Simulation summary

Within PBEsol, TaWSi4 (space group P4/mmm) is found to have a formation energy of -0.5 eV/atom. Within LDA, an Al-on-Ni substitution (site 6 of 8) in MnFe3Co4Ni8 (space group Pmm2) (12.5% Al) is found to have a density of states within about 0.4 eV of the Fermi level of 1.132 states/eV per atom, a spin polarisation near the Fermi level of -16.58 %, a net spin moment of the cell of 19.35 μB and a largest spin moment on one atom of 2.912 μB. RhCo6Pd (space group Amm2) was studied in PBEsol, where its lattice constant a equals 4.055 Å, its lattice constant b equals 5.098 Å, its lattice constant c equals 8.843 Å, its density equals 10.23 g/cm³, its mean distance to the nearest neighbour equals 2.459 Å and its mean distance from Rh to its 12 nearest neighbours equals 2.548 Å. KMoPO5Cl (space group P4/nmm) was studied in HSE06, where its lattice constant a equals 6.450 Å, its lattice constant c equals 7.437 Å, its density equals 3.021 g/cm³, its mean distance to the nearest neighbour equals 1.845 Å and its shortest distance between two atoms equals 1.533 Å. In the lab, it shows a = 6.436, c = 7.271 Å (tetragonal, 293 K, single crystal XRD).